Calculated properties

LDA run on monoclinic V2TaTiC4 (P2/c, #13) finished: computed band gap = 0.0 eV
r2SCAN run on orthorhombic Pb3HfSn2O9 (Cmmm, #65), at the lattice parameters of Pb3HfTi2O9 finished: computed band gap = 3.2 eV
r2SCAN+rVV10 run on monoclinic PdSeS (P21/c, #14), (010) plane strained biaxially by -2.4% finished: computed band gap = 0.6 eV; vs experiment: unstrained PdSeS (alloy, Pbca): band gap = 0.65 eV
SCAN run on tetragonal BaCaNb2O6 (P4/mmm, #123), (110) plane strained biaxially by +1.5% finished: computed band gap = 0.0 eV